Simulation summary

Within WC, Fe13Ga3 (space group Amm2) (at 10 GPa) is found to have a density of states within about 0.4 eV of the Fermi energy of 0.901 states/eV per atom, a spin polarization ratio near the Fermi energy of -14.01 % and a largest atomic spin magnetic moment of 2.351 μ_B.
CSe2 (space group Pa-3) (at 3 GPa) was studied in HSE06+D3, where its computed E_gap equals 2.8 eV.
Within r2SCAN meta-GGA, Pu2C3-type yttrium sesquicarbide (at 4 GPa) is found to have a density of states within about 0.4 eV of the Fermi energy of 0.335 states/eV per atom.
Within PET-OMAD-S (machine-learned potential), Rb2HCl (space group P4/mmm) is found to have an E_f of -1.1 eV per atom.
Ag3In (space group I4/mmm) was studied in DFT-LDA, where its density of states within about 0.2 eV of the Fermi energy equals 0.298 states/eV per atom and its average Fermi velocity equals 12.53 10⁵ m/s.
Ni2Pd2Si (space group Cmmm) was studied in PET-OMat-S (machine-learned potential), where its E_f equals -0.3 eV per atom.
Within DFT (PBEsol), Fe2Sb3 (space group R-3c) (-0.75% biaxial strain in the (0001) plane) is found to have a density of states within about 0.2 eV of the Fermi energy of 0.743 states/eV per atom, a spin polarization ratio near the Fermi energy of -24.05 %, a largest atomic spin magnetic moment of 0.504 μ_B, a magnetocrystalline anisotropy energy (MAE, easy axis positive) of 0.043 meV atom⁻¹, a MAE per unit volume (positive for easy-axis anisotropy) of 0.367 MJ/m³ and a M_orb for the most magnetic atomic species of 0.025 μ_B.
Zn6S5Se (space group R3m) was studied in r2SCAN meta-GGA, where its electron effective mass equals 0.18 mₑ.
Within PET-MAD-S 1.6 (machine-learned potential), CuGa2SbS2 (space group I-4m2) is found to have an arithmetic mean of the Voigt and Reuss shear moduli of 32.31 GPa, an isotropic Young's modulus in the Voigt–Reuss–Hill (VRH) scheme of 83.15 GPa, an elastic modulus C11 of 116.8 GPa, an elastic modulus C12 of 29.46 GPa, an elastic modulus C13 of 51.67 GPa and an elastic modulus C33 of 86.34 GPa.
Within r2SCAN meta-GGA, C8H8O2Se2 (space group P-1) is found to have an electron effective mass of 3.15 mₑ.
C4H6N4O3S2 (space group P-1) (-1.5% biaxial strain in the (100) plane) was studied in rVV10 (remark: doubtful), where its electron effective mass equals 2.99 mₑ.
Within MACE-MPA-0 (machine-learned potential), Ti3MnPt12 (space group Im-3m) is found to have an arithmetic mean of the Voigt and Reuss shear moduli of 105.9 GPa, an isotropic Young's modulus in the Voigt–Reuss–Hill (VRH) scheme of 277.5 GPa, an elastic modulus C11 of 353.9 GPa, an elastic modulus C12 of 189.4 GPa, an elastic modulus C44 of 125.3 GPa and a Poisson's ratio (Voigt–Reuss–Hill average) of 0.311.
Within HSE06 hybrid DFT, Mg2Y3Sn (space group P-3m1) (+2.4% biaxial strain in the (0001) plane) is found to have a density of states within about 0.2 eV of the Fermi energy of 0.465 states/eV per atom.
Pt4NiHg (space group P4/mmm) was studied in DFT-LDA, where its transverse wave speed cT in a polycrystalline solid equals 1.729 km/s and its Debye temperature ΘD from the average sound velocity equals 238.1 K.
SBN50 (space group P2/m) (+1.2% biaxial strain in the (100) plane) was studied in r2SCAN meta-GGA, where its V/N equals 14 Å3/atom.
NbHf2Se2Te4 (space group P3m1) (on the lattice of NbMo2Se2Te4) was studied in DFT (PBEsol), where its density of states within about 0.2 eV of the Fermi energy equals 0.825 states/eV per atom.
Within rVV10, C4H24Cl2N8NiO8Te4 (space group P-1) (remark: without LO-TO splitting) is found to have an ω_max(Γ) of 3339 1/cm.
Measurements on CaSi2 (P-3m1) find a volume of 22.25 Å³/atom (diffraction). 3R-CaSi2 (space group R-3m) was studied in LAK, where its V/N equals 23 Å3/atom.
Pd4AgGa (space group Cmmm) was studied in DFT (PBEsol) (remark: without LO-TO splitting), where its ω_max(Γ) equals 222 1/cm.
C6H6N4O2 (space group P-1) (+2% biaxial strain in the (100) plane) was studied in SCAN+rVV10, where its computed smallest valence-to-conduction band gap at the same k-point equals 2.786 eV.
silver bismuth telluride (space group R-3m) (started as P-3m1) was studied in MS0 (remark: doubtful), where its energy difference ΔE with respect to the R-3m phase equals -5.70 meV atom⁻¹.
Within DFT (PBEsol), Fr2NiF6 (space group Fm-3m) (remark: without LO-TO splitting) is found to have an ω_max(Γ) of 622 1/cm.
Within SevenNet-0 (machine-learned potential), Cu2Fe5Pd (space group Imm2) is found to have an E_f of 0.1 eV per atom.
In2GaP2As (space group Immm) (at 10 GPa) was studied in MS2, where its density of states within about 0.2 eV of the Fermi energy equals 0.450 states/eV per atom.
CaTa7O9 (space group P4/mmm) was studied in DFT (PBEsol), where its V/N equals 12 Å3/atom.
Ba2BiBr (space group R-3m) was studied in HSE06 hybrid DFT, where its computed smallest valence-to-conduction band gap at the same k-point equals 1.585 eV.
Ba2Mn2Rh2As3P (space group C2) (at 1.5 GPa) was studied in r2SCAN meta-GGA, where its density of states within about 0.2 eV of the Fermi energy equals 0.544 states/eV per atom.
Within PET-OMat-S (machine-learned potential), YScInN3 (space group Imm2) (-0.75% uniaxial strain along [001]) is found to have a strain energy per atom of 0.632 meV atom⁻¹ and an axial stress under uniaxial loading (tensile positive) of -2.036 GPa.
Within r2SCAN meta-GGA, Mg6Pd2AlGa (space group Pmm2) (-0.5% uniaxial strain along [010]) is found to have a V/N of 19 Å3/atom.
MgPb3Se2Te2 (space group R3m) was studied in DFT (PBEsol), where its V/N equals 29 Å3/atom.
Within BEEF-vdW, Hf3TaSe8 (space group R-3m) is found to have a density of states within about 0.4 eV of the Fermi energy of 0.300 states/eV per atom.
GdCoIn5 (space group P4/mmm) was studied in DFT (PBEsol), where its density of states within about 0.2 eV of the Fermi energy equals 0.439 states/eV per atom, its spin polarization ratio near the Fermi energy equals -26.29 %, its arithmetic mean of the Voigt and Reuss shear moduli equals 42.22 GPa, its isotropic Young's modulus in the Voigt–Reuss–Hill (VRH) scheme equals 107.1 GPa, its elastic modulus C11 equals 137.1 GPa and its elastic modulus C12 equals 43.42 GPa.